Within r²SCAN, the (010) surface plane of Co3NiCu3 in Imm2 (7.0 Å film) is found to have a work function of 4.48 eV. Within r²SCANh, Cl substituting for F (3-fold site) in Na2ThF6 in P321 (1 in 18) is found to have a calculated widest gap in the density of states around EF of 7.395 eV and a calculated occupied-unoccupied gap of 7.395 eV. Within TM, Sn substituting for Mg (SnMg) (12-fold site) in BaMg6Al2 in P4/mmm (1 in 48) is found to have an electronic density of states near the Fermi level (within about 0.4 eV) of 0.440 states/eV per atom. Within rev-vdW-DF2, Te substituting for Se (TeSe) (next to 3 Ag, 1 Bi and 2 Sb) in Ag2BiSbSe4 in Imma (1 in 16) (remark: doubtful: it includes the strain energy of another functional's geometry) is found to have a substitution energy of 0.32 eV. Within HISS, a sheet of Ge6SnSe8 in R-3 (2 layers) is found to have a calculated Eg^dir of 1.331 eV and a hole conductivity effective mass (directional harmonic mean) of 1.190 m_e. Within HSE06, a (110) film of Rb3Bi (about 10 Å thick, with Na for the outermost Rb) is found to have an electronic density of states near the Fermi level (within about 0.2 eV) of 0.507 states/eV per atom. The (10-10) surface plane of Ni2AgIn in P-3m1 (14.6 Å film) was studied in r²SCAN, where its mean distance to the closest neighbouring atom equals 2.511 Å, its z_max − z_min of the slab's atomic positions equals 13.29 Å and its minimum nearest-neighbour distance equals 2.402 Å. Within HSE06, a sheet of HfZrS6 (remark: doubtful) is found to have a CBM depth below vacuum of 4.61 eV. Within r²SCAN+D3(BJ)-ATM, a sheet of ZrSn4S10 in C2/m (2 layers) is found to have a CBM depth below vacuum of 5.69 eV. LaHS2 in P2_1/m was studied in PBEsol, where its lowest zone-center optical phonon frequency (negative if imaginary) equals -146.2 cm^-1. Within r²SCAN, a neutral Au vacancy in AuAg4Ga in Amm2 (36-atom cell, from the pure elements) is found to have a formation energy E_f of 0.92 eV. X1-Lu2SiO5 was studied in WC (remark: doubtful: it includes the strain energy of another functional's geometry), where its formation energy per atom equals -3.49 eV/atom. Within LDA, the (11-20) surface plane of ScZrCu4Ga2 in P-6m2 (6.2 Å film) (remark: doubtful: it includes the strain energy of another functional's geometry) is found to have a surface energy γ of 1.98 J/m2. Within MACE-MPA-0 (machine-learned potential), the (001) surface plane of orthorhombic GdTiO3 (8.0 Å film) is found to have a surface energy γ of 1.10 J/m2. The (11-20) surface plane of SrZn2P2 in P-3m1 (6.1 Å film) was studied in r²SCAN, where its E_vac − E_VBM equals 4.01 eV. In experiments on SrZn2P2 (P-3m1), the ionisation energy is 5 eV (powder, photoelectron yield spectroscopy). Sr2LaTe3 in P-3m1 was studied in r²SCAN, where its volume equals 36.2 Å³ per atom. Within PBEsol, the (110) surface plane of CaNiIn4 in Cmcm (4.2 Å film) is found to have a surface energy γ of 0.94 J/m2. Within TM, the (11-20) surface plane of BaPdAs in P-6m2 (6.5 Å film) (remark: doubtful: it includes the strain energy of another functional's geometry) is found to have a surface energy γ of 0.97 J/m2. GeSi3 in P31m was studied in HISS, where its calculated widest gap in the density of states around EF equals 1.357 eV and its calculated occupied-unoccupied gap equals 1.357 eV. Within r²SCAN+rVV10, Cr substituting for Fe (CrFe) (next to 8 Fe) in Fe6Si in R-3m (1 in 24) (remark: doubtful) is found to have an electronic density of states near the Fermi level (within about 0.4 eV) of 0.627 states/eV per atom, a DOS spin polarization near EF of -34.96 %, a net μ_spin per cell of 53.64 μ_B and a largest atomic spin magnetic moment of 2.710 μ_B. Within SevenNet-l3i5 (machine-learned potential), the (110) surface plane of Ta5W3 in P4/mmm (6.8 Å film) is found to have a surface energy γ of 2.47 J/m2. Within SevenNet-0 (machine-learned potential), Zr4InC2S in P-6m2 is found to have a Voigt–Reuss–Hill shear modulus of 49.19 GPa, an aggregate Young's modulus Y (VRH) of 130.9 GPa, an elastic tensor component C11 of 191.2 GPa, an elastic tensor component C12 of 86.95 GPa, an elastic tensor component C13 of 101.0 GPa and an elastic tensor component C33 of 199.9 GPa. SrCaCo4GaB3 in C2 was studied in SCAN+rVV10 (remark: doubtful: it includes the strain energy of another functional's geometry), where its mixing enthalpy with respect to F222 SrCaCo4Ga4 and F222 SrCaCo4B4 equals 60.48 meV/atom. Within LDA, Ca3Ag2 in P4/mbm is found to have a calculated band-gap energy of 0.00 eV.